C12H16Cl2N4O5 (P-1): calculated and measured properties

Volume
- calculated, r²SCAN+rVV10: 9.52 Å³/atom
- experiment: 9.92 Å³/atom (180 K, diffraction)